DFT results

Experiment gives Cs2AgSbCl6 (Fm-3m) a volume of 30.32 Å³/atom (213 K, diffraction). With DFT-PBEsol, we obtain for Cs2AgSbCl6 (P4/mmm) a volume of 30.1 Å³/atom.
With DFT (LDA), we obtain for FeSi-type RuSi (P2<sub>1</sub>3) (+1.2% biaxial strain in the (001) plane) a volume of 12.9 Å³/atom.